K2MgZnAu2Se4 (C222) by optB88-vdW → volume 27 Å3/atom
Cu2TeI6 (R-3) by vdW-DF2 → volume 40 Å3/atom
L12 Pt3Ni (Pm-3m) by HSEsol (remark: doubtful) → volume 14 Å3/atom
Au2AgGa (R-3m) by PBEsol → volume 17 Å3/atom
Heusler FeCo2Ga, under biaxial strain of +2.4% in the (001) plane by mBEEF → volume 12 Å3/atom; vs measured: unstrained FeCo2Ga (Fm-3m): volume 11.80 Å³/atom (diffraction)
Na2TlInBr4 (P2/m), -3% [100] uniaxial strain by N12 → volume 31 Å3/atom
alpha-Sn (Fd-3m) by LDA → volume 34 Å3/atom; vs measured: volume 34.19 Å³/atom (diffraction)
Nb3Pd (Pm-3n) by OFR2 → volume 17 Å3/atom
KRuSe2 (R3m) by HSE06 → volume 23 Å3/atom
Ru4PdSi5 (P4/mmm) by HSE06 → volume 13 Å3/atom
Ga4Al2As3P3 (P3m1) by PBEsol → volume 21 Å3/atom
Ta3Hg (Pm-3n) by vdW-DF2 → volume 20 Å3/atom